Relaxed structures from a DFT study of interstitial Ti in Sc2O3 (Ia-3)

They can include metastable forms and reference structures, such as a clean host or a free molecule. Learned potentials proposed many of the starting structures, and made any amorphous part.

A periodic cell (O48Sc32Ti, charge +4), relaxed in r2SCAN with forces of up to 0.12 eV/Å left:
81
Lattice="0 0 -9.8336 0 9.8336 0 9.8336 0 0" pbc="T T T"
O 6.307 3.626 -8.901
O 1.387 6.198 -8.879
O 8.38 8.469 -8.873
O 3.228 1.31 -8.822
Ti 1.179 1.179 -8.661
O 9.095 1.265 -8.603
O 1.236 9.093 -8.574
O 6.2 0.959 -8.453
O 1.018 3.227 -8.527
O 3.641 4.008 -8.5
O 5.856 6.308 -8.547
O 3.962 8.438 -8.526
O 8.557 5.802 -8.441
Sc 4.915 2.486 -7.707
Sc 9.795 7.304 -7.708
Sc 2.134 4.915 -7.352
Sc 6.99 4.924 -7.375
Sc 7.706 9.801 -7.354
Sc 2.988 9.689 -7.206
Sc 4.955 7.329 -7.012
Sc 9.691 2.634 -6.852
O 1.313 1.017 -6.613
O 3.62 5.826 -6.325
O 6.221 8.889 -6.317
O 4.008 1.337 -6.2
O 5.824 3.514 -6.221
O 8.474 4.069 -6.239
O 0.938 6.306 -6.213
O 8.911 8.45 -6.212
O 8.439 1.314 -5.879
O 6.304 6.203 -5.854
O 1.339 3.64 -5.832
O 3.601 8.472 -5.771
Sc 2.487 2.132 -4.926
Sc 7.328 2.828 -4.886
Sc 4.92 4.92 -4.919
Sc 9.821 4.956 -4.879
Sc 2.465 6.989 -4.915
Sc 7.372 7.712 -4.921
Sc 4.961 9.819 -4.883
Sc 9.789 9.815 -4.899
O 6.309 1.293 -3.983
O 3.513 3.618 -4.016
O 8.428 6.211 -3.966
O 1.399 8.556 -4.037
O 0.96 1.386 -3.641
O 8.891 3.521 -3.619
O 3.985 6.303 -3.637
O 5.874 8.429 -3.627
O 3.626 0.939 -3.533
O 6.202 3.982 -3.536
O 1.293 5.855 -3.53
O 8.558 8.916 -3.521
Sc 0.004 7.335 -2.871
Sc 4.922 2.464 -2.85
Sc 6.968 0.004 -2.504
Sc 7.711 4.916 -2.468
Sc 2.83 4.954 -2.511
Sc 2.132 9.793 -2.535
Sc 9.803 2.485 -2.133
Sc 4.918 7.372 -2.128
O 8.47 0.967 -1.46
O 4.069 3.6 -1.366
O 1.315 3.96 -1.4
O 6.212 5.872 -1.412
O 0.967 8.38 -1.37
O 3.628 8.911 -1.388
O 5.802 1.399 -1.283
O 8.915 6.316 -1.283
O 8.451 3.627 -0.929
O 3.522 6.22 -0.949
O 6.319 8.557 -0.924
O 1.268 1.236 -0.745
Sc 9.482 9.481 -0.358
Sc 2.636 2.987 -0.148
Sc 9.816 4.941 -0.051
Sc 7.303 2.131 -0.046
Sc 4.956 4.961 -0.02
Sc 7.335 6.967 -0.003
Sc 2.486 7.706 -0.038
Sc 4.942 9.789 -0.024

A periodic cell (O48Sc32Ti, charge +2, atomic moments summing to 1.8 μB), relaxed in r2SCAN with forces of up to 0.28 eV/Å left:
81
Lattice="0 0 -9.8336 0 9.8336 0 9.8336 0 0" pbc="T T T"
Sc 0.036 4.899 -9.823
O 3.531 1.29 -8.916
O 6.287 3.62 -8.945
O 1.448 6.195 -8.891
O 8.361 8.548 -8.816
O 8.896 1.428 -8.553
O 5.949 6.39 -8.561
O 3.955 8.434 -8.565
O 0.963 3.515 -8.538
O 3.644 3.996 -8.462
O 1.297 8.928 -8.479
O 6.201 0.965 -8.448
O 8.564 5.93 -8.357
Sc 4.887 2.453 -7.747
Sc 0.197 7.385 -7.722
Sc 2.805 0.026 -7.396
Sc 7.724 0.18 -7.362
Sc 7.045 4.72 -7.402
Sc 2.128 4.875 -7.367
Ti 7.385 7.367 -7.382
Sc 0.048 2.447 -7.016
Sc 4.739 7.347 -7.043
O 6.204 8.804 -6.407
O 1.29 0.903 -6.302
O 8.566 3.935 -6.315
O 3.638 5.805 -6.285
O 3.973 1.386 -6.226
O 5.875 3.47 -6.21
O 0.981 6.301 -6.198
O 8.82 8.345 -6.203
O 6.407 6.186 -5.947
O 3.49 8.539 -5.874
O 8.482 1.278 -5.819
O 1.405 3.61 -5.849
Sc 4.899 0.002 -4.941
Sc 2.463 2.089 -4.912
Sc 7.399 2.788 -4.89
Sc 0.016 4.899 -4.916
Sc 4.943 4.881 -4.916
Sc 2.47 7.002 -4.886
Sc 0.019 9.807 -4.894
Sc 7.365 7.705 -4.738
O 6.306 1.273 -4.011
O 3.551 3.615 -3.998
O 8.45 6.183 -3.952
O 1.404 8.521 -3.969
O 0.935 1.367 -3.63
O 8.918 3.513 -3.626
O 4.013 6.288 -3.642
O 5.823 8.465 -3.638
O 3.634 0.919 -3.547
O 6.229 3.956 -3.531
O 1.307 5.833 -3.53
O 8.555 8.874 -3.487
Sc 4.918 2.446 -2.826
Sc 0.041 7.35 -2.803
Sc 2.107 0.002 -2.462
Sc 7.021 0.032 -2.469
Sc 2.826 4.897 -2.469
Sc 7.751 4.87 -2.461
Sc 0.019 2.454 -2.105
Sc 4.895 7.382 -2.127
O 8.541 0.944 -1.399
O 1.301 3.981 -1.383
O 6.213 5.858 -1.444
O 3.629 8.9 -1.402
O 5.852 1.387 -1.304
O 4.001 3.533 -1.3
O 8.946 6.27 -1.292
O 0.923 8.445 -1.288
O 3.533 6.211 -0.961
O 6.319 8.551 -0.979
O 1.385 1.283 -0.933
O 8.463 3.627 -0.919
Sc 7.403 7.028 -0.193
Sc 4.919 0 -0.015
Sc 9.826 0.018 -0.016
Sc 7.371 2.111 -0.039
Sc 2.47 2.81 -0.019
Sc 4.918 4.926 -0.033
Sc 2.467 7.732 -0.045

A periodic cell (O48Sc32Ti), relaxed in r2SCAN with forces of up to 0.17 eV/Å left:
81
Lattice="0 0 -9.8336 0 9.8336 0 9.8336 0 0" pbc="T T T"
Sc 9.8 0.008 -9.823
Sc 0.01 4.928 -9.799
O 3.519 1.299 -8.909
O 6.269 3.61 -8.947
O 1.454 6.199 -8.893
O 8.396 8.562 -8.832
O 8.893 1.452 -8.551
O 5.916 6.351 -8.561
O 3.959 8.45 -8.56
O 6.189 0.957 -8.452
O 0.952 3.524 -8.529
O 1.304 8.944 -8.478
O 3.631 3.993 -8.449
O 8.561 5.913 -8.396
Sc 4.889 2.459 -7.741
Sc 0.135 7.402 -7.72
Sc 2.8 0.023 -7.386
Sc 7.028 4.777 -7.403
Sc 2.114 4.893 -7.362
Ti 7.375 7.375 -7.374
Sc 7.72 0.135 -7.346
Sc 0.026 2.458 -7.008
Sc 4.781 7.345 -7.029
O 6.187 8.834 -6.352
O 1.284 0.922 -6.301
O 8.56 3.957 -6.298
O 3.612 5.802 -6.271
O 3.964 1.391 -6.22
O 5.856 3.461 -6.198
O 0.957 6.298 -6.189
O 8.835 8.398 -6.187
O 6.354 6.186 -5.917
O 3.463 8.55 -5.857
O 8.481 1.303 -5.803
O 1.398 3.615 -5.84
Sc 2.456 2.092 -4.903
Sc 7.387 2.799 -4.893
Sc 0.005 4.909 -4.91
Sc 4.951 4.907 -4.928
Sc 2.459 7.006 -4.891
Sc 4.905 9.822 -4.949
Sc 9.824 9.797 -4.904
Sc 7.347 7.72 -4.781
O 6.302 1.283 -3.993
O 3.535 3.621 -3.984
O 8.45 6.188 -3.958
O 1.395 8.528 -3.963
O 0.931 1.382 -3.62
O 8.909 3.518 -3.616
O 3.995 6.299 -3.631
O 5.803 8.479 -3.612
O 3.622 0.932 -3.532
O 6.22 3.964 -3.524
O 1.3 5.84 -3.52
O 8.551 8.892 -3.462
Sc 4.907 2.455 -2.823
Sc 0.022 7.361 -2.802
Sc 2.091 0.01 -2.457
Sc 7.008 0.025 -2.459
Sc 2.822 4.905 -2.46
Sc 7.742 4.89 -2.456
Sc 0.01 2.46 -2.091
Sc 4.894 7.388 -2.115
O 6.198 5.857 -1.453
O 8.529 0.951 -1.391
O 1.294 3.983 -1.382
O 3.615 8.908 -1.397
O 5.841 1.396 -1.298
O 3.985 3.534 -1.295
O 8.947 6.27 -1.304
O 0.921 8.448 -1.285
O 3.523 6.22 -0.952
O 6.299 8.559 -0.957
O 1.382 1.293 -0.93
O 8.448 3.631 -0.922
Sc 7.404 7.028 -0.133
Sc 4.91 0.005 -0.007
Sc 7.363 2.116 -0.023
Sc 2.459 2.822 -0.011
Sc 4.927 4.95 -0.009
Sc 2.458 7.742 -0.026

A periodic cell (O48Sc32Ti, atomic moments summing to 1.7 μB), relaxed in r2SCAN with forces of up to 0.15 eV/Å left:
81
Lattice="0 0 -9.8336 0 9.8336 0 9.8336 0 0" pbc="T T T"
Sc 9.807 0.003 -9.821
Sc 0.006 4.92 -9.81
Sc 4.92 9.831 -9.827
O 3.521 1.298 -8.905
O 6.277 3.605 -8.943
O 1.448 6.195 -8.894
O 8.434 8.545 -8.848
O 8.898 1.444 -8.556
O 5.903 6.316 -8.554
O 3.947 8.451 -8.557
O 0.952 3.523 -8.535
O 1.304 8.933 -8.466
O 6.187 0.963 -8.449
O 3.633 3.99 -8.449
O 8.554 5.908 -8.439
Sc 4.897 2.459 -7.738
Sc 0.133 7.377 -7.725
Sc 2.796 0.026 -7.385
Sc 7.716 0.12 -7.36
Sc 7.033 4.793 -7.39
Sc 2.119 4.889 -7.364
Ti 7.375 7.374 -7.375
Sc 0.019 2.456 -7.011
Sc 4.782 7.37 -7.024
O 1.282 0.924 -6.301
O 8.562 3.951 -6.3
O 3.612 5.814 -6.284
O 6.195 8.84 -6.309
O 3.963 1.392 -6.214
O 5.852 3.47 -6.193
O 0.968 6.298 -6.192
O 8.847 8.432 -6.195
O 6.316 6.203 -5.901
O 3.468 8.554 -5.855
O 8.473 1.308 -5.806
O 1.395 3.617 -5.844
Sc 2.456 2.098 -4.904
Sc 7.384 2.798 -4.896
Sc 4.943 4.912 -4.929
Sc 9.83 4.916 -4.922
Sc 2.459 7.009 -4.891
Sc 4.909 9.828 -4.938
Sc 9.827 9.814 -4.911
Sc 7.358 7.718 -4.771
O 6.302 1.284 -3.987
O 3.531 3.623 -3.983
O 8.444 6.192 -3.952
O 1.397 8.532 -3.963
O 0.933 1.385 -3.622
O 8.906 3.522 -3.62
O 3.991 6.301 -3.63
O 5.816 8.469 -3.605
O 3.623 0.936 -3.527
O 6.216 3.967 -3.519
O 1.296 5.843 -3.523
O 8.548 8.887 -3.478
Sc 4.907 2.457 -2.819
Sc 0.028 7.362 -2.801
Sc 2.096 0.01 -2.456
Sc 7.009 0.03 -2.456
Sc 2.817 4.905 -2.461
Sc 7.742 4.885 -2.459
Sc 0.01 2.458 -2.096
Sc 4.888 7.386 -2.114
O 8.534 0.948 -1.396
O 1.293 3.98 -1.388
O 6.201 5.861 -1.438
O 3.62 8.906 -1.394
O 5.843 1.393 -1.295
O 3.982 3.531 -1.294
O 8.934 6.28 -1.31
O 0.926 8.446 -1.286
O 3.52 6.215 -0.952
O 6.306 8.556 -0.963
O 1.386 1.292 -0.932
O 8.447 3.63 -0.928
Sc 7.392 7.029 -0.144
Sc 7.366 2.115 -0.02
Sc 2.458 2.817 -0.011
Sc 4.924 4.934 -0.003
Sc 2.458 7.739 -0.026

A periodic cell (O48Sc32Ti, charge -2), relaxed in r2SCAN with forces of up to 0.11 eV/Å left:
81
Lattice="0 0 -9.8336 0 9.8336 0 9.8336 0 0" pbc="T T T"
Sc 4.929 4.948 -9.825
Sc 9.824 4.929 -9.8
Sc 4.955 9.794 -9.794
Sc 9.802 9.821 -9.821
O 3.53 1.295 -8.903
O 6.277 3.604 -8.948
O 1.447 6.189 -8.9
O 8.47 8.544 -8.863
O 8.899 1.442 -8.562
O 3.926 8.447 -8.556
O 0.961 3.508 -8.539
O 8.544 5.885 -8.464
O 5.888 6.286 -8.548
O 1.31 8.948 -8.464
O 6.191 0.989 -8.446
O 3.629 3.982 -8.448
Sc 4.901 2.465 -7.739
Sc 0.091 7.369 -7.717
Sc 2.797 0.021 -7.386
Sc 7.715 0.09 -7.379
Sc 7.035 4.823 -7.369
Sc 2.118 4.894 -7.363
Ti 7.374 7.376 -7.375
Sc 0.016 2.451 -7.01
Sc 4.823 7.377 -7.031
O 1.286 0.932 -6.302
O 8.558 3.923 -6.304
O 3.605 5.799 -6.284
O 6.203 8.863 -6.286
O 3.955 1.406 -6.21
O 5.851 3.471 -6.185
O 0.992 6.301 -6.192
O 8.862 8.464 -6.201
O 6.279 6.205 -5.887
O 8.473 1.309 -5.801
O 1.387 3.62 -5.846
O 3.47 8.56 -5.849
Sc 9.79 4.957 -4.959
Sc 2.455 2.104 -4.902
Sc 7.384 2.794 -4.894
Sc 4.949 4.927 -4.929
Sc 2.463 7.01 -4.901
Sc 4.925 9.819 -4.947
Sc 9.822 9.799 -4.923
Sc 7.382 7.715 -4.825
O 6.304 1.284 -3.984
O 3.524 3.62 -3.976
O 1.415 8.538 -3.954
O 8.449 6.191 -3.927
O 0.942 1.394 -3.621
O 8.903 3.526 -3.621
O 3.983 6.298 -3.629
O 5.8 8.467 -3.605
O 3.624 0.943 -3.522
O 6.212 3.953 -3.509
O 1.294 5.848 -3.527
O 8.563 8.9 -3.468
Sc 4.906 2.453 -2.81
Sc 0.02 7.362 -2.796
Sc 2.104 0.009 -2.454
Sc 7.01 0.014 -2.464
Sc 2.809 4.906 -2.463
Sc 7.74 4.9 -2.451
Sc 0.01 2.462 -2.105
Sc 4.896 7.386 -2.12
O 8.538 0.961 -1.406
O 1.292 3.973 -1.392
O 6.186 5.848 -1.447
O 3.621 8.901 -1.39
O 5.846 1.388 -1.293
O 3.973 3.522 -1.294
O 8.95 6.282 -1.31
O 0.933 8.449 -1.286
O 3.503 6.209 -0.961
O 6.3 8.557 -0.986
O 1.392 1.294 -0.939
O 8.446 3.63 -0.931
Sc 7.37 7.032 -0.09
Sc 7.366 2.12 -0.021
Sc 2.46 2.81 -0.013
Sc 2.454 7.739 -0.015

A periodic cell (O48Sc32Ti, charge -1, atomic moments summing to 0.7 μB), relaxed in r2SCAN:
81
Lattice="0 0 -9.8336 0 9.8336 0 9.8336 0 0" pbc="T T T"
Sc 4.932 4.948 -9.832
Sc 9.832 4.932 -9.802
Sc 4.924 9.825 -9.825
Sc 9.801 9.83 -9.818
O 3.522 1.298 -8.907
O 6.275 3.604 -8.944
O 1.452 6.193 -8.896
O 8.443 8.554 -8.848
O 8.896 1.451 -8.557
O 5.901 6.307 -8.554
O 3.947 8.452 -8.561
O 6.186 0.968 -8.453
O 0.954 3.519 -8.532
O 1.31 8.942 -8.471
O 3.63 3.986 -8.447
O 8.554 5.898 -8.439
Sc 4.895 2.461 -7.74
Sc 0.112 7.386 -7.717
Sc 2.798 0.022 -7.386
Sc 7.717 0.114 -7.363
Sc 7.032 4.8 -7.387
Sc 2.116 4.893 -7.363
Ti 7.375 7.374 -7.375
Sc 0.021 2.455 -7.009
Sc 4.803 7.362 -7.032
O 1.286 0.929 -6.303
O 8.562 3.946 -6.296
O 3.605 5.805 -6.278
O 6.195 8.85 -6.309
O 3.961 1.396 -6.216
O 5.854 3.463 -6.192
O 0.969 6.296 -6.187
O 8.849 8.441 -6.194
O 6.308 6.194 -5.901
O 3.465 8.556 -5.853
O 8.475 1.309 -5.805
O 1.394 3.617 -5.842
Sc 2.457 2.096 -4.903
Sc 7.386 2.797 -4.894
Sc 4.948 4.918 -4.932
Sc 9.825 4.922 -4.924
Sc 2.461 7.007 -4.896
Sc 4.917 9.817 -4.947
Sc 9.819 9.8 -4.916
Sc 7.364 7.716 -4.805
O 6.305 1.284 -3.986
O 3.528 3.62 -3.981
O 1.401 8.531 -3.961
O 8.453 6.187 -3.948
O 0.936 1.388 -3.621
O 8.907 3.52 -3.618
O 3.988 6.301 -3.629
O 5.806 8.472 -3.605
O 3.622 0.937 -3.526
O 6.217 3.961 -3.519
O 1.299 5.843 -3.522
O 8.557 8.895 -3.464
Sc 4.906 2.455 -2.82
Sc 0.021 7.361 -2.799
Sc 2.095 0.011 -2.457
Sc 7.009 0.02 -2.461
Sc 2.819 4.904 -2.46
Sc 7.742 4.895 -2.454
Sc 0.012 2.459 -2.096
Sc 4.895 7.387 -2.117
O 6.192 5.853 -1.452
O 8.533 0.954 -1.396
O 1.294 3.978 -1.389
O 3.617 8.906 -1.395
O 5.842 1.394 -1.297
O 3.98 3.527 -1.294
O 8.944 6.277 -1.31
O 0.928 8.447 -1.286
O 3.516 6.216 -0.955
O 6.297 8.561 -0.968
O 1.389 1.294 -0.934
O 8.445 3.63 -0.929
Sc 7.386 7.032 -0.111
Sc 7.364 2.117 -0.022
Sc 2.458 2.819 -0.012
Sc 2.456 7.741 -0.02

A periodic cell (O48Sc32Ti, charge +1, atomic moments summing to 0.9 μB), relaxed in r2SCAN with forces of up to 0.18 eV/Å left:
81
Lattice="0 0 -9.8336 0 9.8336 0 9.8336 0 0" pbc="T T T"
Sc 0.031 4.906 -9.816
O 6.283 3.614 -8.951
O 3.531 1.293 -8.915
O 1.462 6.191 -8.896
O 8.389 8.539 -8.838
O 8.903 1.433 -8.557
O 5.936 6.372 -8.568
O 3.96 8.443 -8.563
O 6.197 0.952 -8.453
O 0.964 3.517 -8.537
O 3.645 3.993 -8.46
O 1.302 8.928 -8.48
O 8.575 5.926 -8.393
Sc 4.902 2.455 -7.747
Sc 0.176 7.381 -7.732
Sc 2.805 0.025 -7.396
Sc 7.722 0.128 -7.356
Sc 7.046 4.772 -7.408
Sc 2.13 4.877 -7.367
Ti 7.383 7.368 -7.381
Sc 0.034 2.446 -7.017
Sc 4.759 7.351 -7.032
O 6.192 8.809 -6.37
O 1.289 0.906 -6.304
O 8.57 3.947 -6.31
O 3.634 5.804 -6.283
O 3.972 1.384 -6.226
O 5.868 3.465 -6.206
O 0.975 6.292 -6.199
O 8.833 8.363 -6.196
O 6.379 6.195 -5.925
O 3.475 8.543 -5.869
O 8.486 1.284 -5.813
O 1.406 3.608 -5.849
Sc 2.462 2.088 -4.912
Sc 7.398 2.788 -4.904
Sc 0.016 4.896 -4.918
Sc 4.954 4.889 -4.928
Sc 2.468 6.999 -4.89
Sc 0.009 9.804 -4.904
Sc 4.904 9.829 -4.947
Sc 7.353 7.707 -4.747
O 6.308 1.275 -4.006
O 3.548 3.614 -3.996
O 8.45 6.183 -3.96
O 1.403 8.52 -3.97
O 0.937 1.369 -3.628
O 8.918 3.51 -3.626
O 4.009 6.292 -3.639
O 5.82 8.472 -3.622
O 3.631 0.923 -3.542
O 6.23 3.957 -3.532
O 1.307 5.832 -3.53
O 8.553 8.875 -3.482
Sc 4.918 2.447 -2.83
Sc 0.041 7.351 -2.808
Sc 2.103 0.002 -2.461
Sc 7.017 0.033 -2.465
Sc 2.83 4.897 -2.47
Sc 7.754 4.868 -2.465
Sc 0.019 2.453 -2.101
Sc 4.896 7.382 -2.123
O 8.54 0.942 -1.398
O 1.305 3.977 -1.387
O 6.215 5.857 -1.449
O 3.629 8.901 -1.403
O 5.852 1.39 -1.304
O 3.999 3.532 -1.302
O 8.949 6.263 -1.308
O 0.928 8.44 -1.291
O 3.534 6.212 -0.961
O 6.319 8.552 -0.971
O 1.388 1.284 -0.935
O 8.461 3.624 -0.924
Sc 7.415 7.027 -0.183
Sc 4.919 0.004 -0.013
Sc 9.816 0.009 -0.004
Sc 7.373 2.109 -0.025
Sc 2.471 2.812 -0.019
Sc 4.928 4.929 -0.024
Sc 2.469 7.734 -0.041

A periodic cell (O48Sc32Ti, charge +1, atomic moments summing to 2.6 μB), relaxed in r2SCAN with forces of up to 0.23 eV/Å left:
81
Lattice="0 0 -9.8336 0 9.8336 0 9.8336 0 0" pbc="T T T"
Sc 0.021 4.908 -9.826
O 3.534 1.286 -8.912
O 6.292 3.603 -8.938
O 1.446 6.194 -8.897
O 8.438 8.541 -8.847
O 8.901 1.425 -8.555
O 5.919 6.314 -8.556
O 3.961 8.434 -8.561
O 0.959 3.515 -8.544
O 3.641 3.984 -8.457
O 1.315 8.921 -8.473
O 6.203 0.956 -8.449
O 8.559 5.901 -8.433
Sc 4.895 2.449 -7.744
Sc 0.164 7.378 -7.731
Sc 2.809 0.021 -7.391
Sc 7.732 0.145 -7.37
Sc 7.036 4.754 -7.395
Sc 2.125 4.881 -7.372
Ti 7.384 7.368 -7.383
Sc 0.04 2.452 -7.019
Sc 4.772 7.354 -7.033
O 1.292 0.915 -6.307
O 8.564 3.943 -6.314
O 3.622 5.811 -6.29
O 6.21 8.833 -6.331
O 3.976 1.386 -6.219
O 5.87 3.474 -6.208
O 0.974 6.3 -6.201
O 8.85 8.419 -6.208
O 1.402 3.614 -5.852
O 6.333 6.193 -5.917
O 3.492 8.541 -5.867
O 8.477 1.295 -5.826
Sc 2.465 2.093 -4.912
Sc 7.394 2.791 -4.895
Sc 0.007 4.91 -4.925
Sc 4.942 4.897 -4.924
Sc 2.466 7.003 -4.893
Sc 0.011 9.81 -4.91
Sc 4.916 9.827 -4.938
Sc 7.373 7.715 -4.771
O 6.312 1.275 -4
O 3.543 3.616 -3.992
O 8.451 6.187 -3.959
O 1.405 8.527 -3.973
O 0.941 1.375 -3.63
O 8.915 3.514 -3.629
O 4.003 6.292 -3.639
O 5.829 8.459 -3.62
O 3.634 0.924 -3.539
O 6.223 3.959 -3.53
O 1.304 5.836 -3.531
O 8.558 8.88 -3.488
Sc 4.917 2.448 -2.824
Sc 0.037 7.355 -2.807
Sc 2.109 0.002 -2.464
Sc 7.022 0.023 -2.463
Sc 2.824 4.897 -2.467
Sc 7.749 4.878 -2.467
Sc 0.019 2.452 -2.107
Sc 4.899 7.378 -2.124
O 8.546 0.941 -1.4
O 1.301 3.976 -1.39
O 6.21 5.852 -1.442
O 3.632 8.897 -1.4
O 5.854 1.385 -1.3
O 3.995 3.525 -1.3
O 8.939 6.276 -1.31
O 0.934 8.441 -1.29
O 3.532 6.205 -0.958
O 6.318 8.548 -0.971
O 1.393 1.283 -0.939
O 8.458 3.625 -0.93
Sc 7.396 7.019 -0.16
Sc 9.829 0.002 -0.007
Sc 7.376 2.107 -0.034
Sc 2.468 2.806 -0.019
Sc 4.925 4.923 -0.018
Sc 2.471 7.731 -0.038
Sc 4.928 9.823 -0.005

A periodic cell (O48Sc32Ti, charge +3, atomic moments summing to 0.9 μB), relaxed in r2SCAN with forces of up to 0.18 eV/Å left:
81
Lattice="0 0 -9.8336 0 9.8336 0 9.8336 0 0" pbc="T T T"
O 6.304 3.622 -8.901
O 1.39 6.184 -8.878
O 8.374 8.482 -8.866
O 3.277 1.287 -8.848
Ti 1.155 1.154 -8.684
O 9.007 1.325 -8.575
O 0.991 3.275 -8.552
O 6.184 0.96 -8.451
O 3.639 3.997 -8.506
O 5.865 6.305 -8.549
O 3.98 8.424 -8.523
O 1.265 9.005 -8.513
O 8.558 5.805 -8.44
Sc 4.9 2.475 -7.71
Sc 9.807 7.328 -7.713
Sc 2.128 4.897 -7.365
Sc 6.992 4.918 -7.378
Sc 7.702 9.818 -7.361
Sc 2.969 9.683 -7.221
Sc 4.958 7.324 -7.011
Sc 9.682 2.618 -6.87
O 1.287 0.991 -6.562
O 3.621 5.821 -6.33
O 6.217 8.888 -6.314
O 3.998 1.335 -6.201
O 5.823 3.51 -6.218
O 8.475 4.061 -6.238
O 0.939 6.303 -6.217
O 8.903 8.453 -6.213
O 8.425 1.315 -5.86
O 6.31 6.198 -5.854
O 1.335 3.638 -5.842
O 3.602 8.475 -5.778
Sc 2.475 2.129 -4.94
Sc 7.327 2.827 -4.882
Sc 4.918 4.917 -4.923
Sc 9.821 4.957 -4.881
Sc 2.462 6.991 -4.922
Sc 7.376 7.713 -4.919
Sc 4.959 9.821 -4.883
Sc 9.808 9.824 -4.919
O 6.305 1.29 -3.974
O 3.511 3.622 -4.018
O 8.431 6.213 -3.964
O 1.401 8.556 -4.033
O 0.961 1.39 -3.656
O 8.89 3.526 -3.623
O 3.985 6.308 -3.64
O 5.875 8.431 -3.627
O 3.624 0.939 -3.535
O 6.2 3.985 -3.531
O 1.291 5.865 -3.536
O 8.559 8.918 -3.529
Sc 0.001 7.35 -2.86
Sc 4.92 2.461 -2.848
Sc 6.98 0.001 -2.489
Sc 7.716 4.921 -2.464
Sc 2.825 4.957 -2.513
Sc 2.126 9.808 -2.511
Sc 9.818 2.479 -2.138
Sc 4.922 7.375 -2.127
O 8.483 0.973 -1.465
O 4.06 3.601 -1.365
O 1.315 3.979 -1.414
O 6.213 5.875 -1.41
O 0.974 8.373 -1.357
O 3.626 8.901 -1.389
O 5.806 1.399 -1.281
O 8.919 6.31 -1.28
O 3.526 6.216 -0.952
O 8.451 3.626 -0.939
O 6.312 8.558 -0.922
O 1.325 1.263 -0.832
Sc 9.54 9.538 -0.299
Sc 2.616 2.968 -0.157
Sc 7.33 2.126 -0.032
Sc 9.824 4.918 -0.032
Sc 4.958 4.958 -0.02
Sc 7.352 6.979 -0.005
Sc 2.48 7.702 -0.021
Sc 4.919 9.806 -0.016

A periodic cell (O48Sc32Ti, charge +4), relaxed in r2SCAN with forces of up to 0.11 eV/Å left:
81
Lattice="0 0 -9.8336 0 9.8336 0 9.8336 0 0" pbc="T T T"
O 6.293 3.656 -8.955
O 3.527 1.297 -8.917
O 1.442 6.189 -8.876
O 8.21 8.525 -8.734
O 8.881 1.422 -8.561
O 3.912 8.439 -8.587
O 6.18 1.007 -8.455
O 0.965 3.508 -8.534
O 3.65 4.014 -8.476
O 6.031 6.538 -8.537
O 1.261 8.939 -8.473
O 8.542 6.011 -8.208
Sc 4.866 2.473 -7.746
Sc 0.29 7.371 -7.677
Sc 2.791 0.048 -7.407
Sc 7.68 0.275 -7.376
Sc 7.089 4.625 -7.387
Sc 2.143 4.854 -7.358
Ti 7.387 7.365 -7.382
Sc 4.646 7.36 -7.087
Sc 0.068 2.428 -7.018
O 6.229 8.72 -6.556
O 1.284 0.886 -6.289
O 8.589 3.893 -6.308
O 3.674 5.794 -6.291
O 3.97 1.393 -6.23
O 5.89 3.476 -6.202
O 1.024 6.293 -6.176
O 8.739 8.194 -6.225
O 6.561 6.209 -6.029
O 3.496 8.546 -5.89
O 8.477 1.243 -5.807
O 1.41 3.603 -5.848
Sc 4.872 0.018 -4.931
Sc 2.461 2.092 -4.915
Sc 7.409 2.775 -4.868
Sc 0.035 4.882 -4.897
Sc 4.933 4.854 -4.899
Sc 2.491 7.003 -4.866
Sc 0.036 9.818 -4.866
Sc 7.379 7.661 -4.643
O 6.293 1.267 -4.03
O 3.559 3.616 -4.002
O 1.412 8.517 -3.967
O 8.457 6.161 -3.909
O 5.812 8.459 -3.674
O 3.633 0.914 -3.555
O 0.932 1.36 -3.629
O 8.919 3.507 -3.619
O 4.03 6.275 -3.647
O 6.233 3.953 -3.522
O 1.314 5.833 -3.524
O 8.562 8.86 -3.493
Sc 4.921 2.444 -2.824
Sc 0.062 7.342 -2.789
Sc 7.02 0.052 -2.489
Sc 2.824 4.9 -2.472
Sc 2.109 9.832 -2.46
Sc 7.751 4.849 -2.442
Sc 0.016 2.457 -2.106
Sc 4.873 7.392 -2.141
O 8.536 0.947 -1.408
O 1.302 3.986 -1.375
O 6.205 5.872 -1.438
O 3.622 8.901 -1.407
O 5.851 1.393 -1.311
O 4.004 3.541 -1.301
O 8.956 6.277 -1.256
O 0.905 8.458 -1.282
O 3.525 6.215 -0.964
O 6.312 8.572 -1.022
O 1.377 1.284 -0.93
O 8.476 3.633 -0.901
Sc 7.388 7.072 -0.286
Sc 7.361 2.125 -0.06
Sc 4.902 4.915 -0.061
Sc 2.446 7.732 -0.067
Sc 0.004 0.046 -0.032
Sc 4.902 0.016 -0.032
Sc 2.472 2.807 -0.016
Sc 0.063 4.883 -0.001
